Calculated properties

## ZrVI$_6$ (P$\bar{3}$1m, No. 162)
LDA results
magnetic moment per atom: 0.3 Bohr magnetons per atom

## CoAu$_2$SnIn (P3m1, No. 156)
vdW-DF results
magnetic moment per atom: 0.2 Bohr magnetons per atom

## L10 PtCo (P4/mmm)
LDA results
remark: not the ground state
magnetic moment per atom: 0.0 Bohr magnetons per atom
observed: net moment = 1.2 μB/atom

## Ti$_2$MnFePd$_2$Al$_2$ (P$\bar{4}$m2, No. 115)
mBEEF results
magnetic moment per atom: 0.1 Bohr magnetons per atom

## Fe4Pd4Ni5 (I4/m)
PBEsol results
magnetic moment per atom: 1.3 Bohr magnetons per atom

## HfTiVSe$_6$ (P3m1, No. 156)
r2SCAN+rVV10 results
magnetic moment per atom: 0.1 Bohr magnetons per atom

## MnRh2SO8 (P2/m)
r²SCAN results
magnetic moment per atom: 0.3 Bohr magnetons per atom

## CoNi$_2$Cu$_2$Al$_5$ (P4mm, No. 99)
optB88-vdW results
magnetic moment per atom: 0.0 Bohr magnetons per atom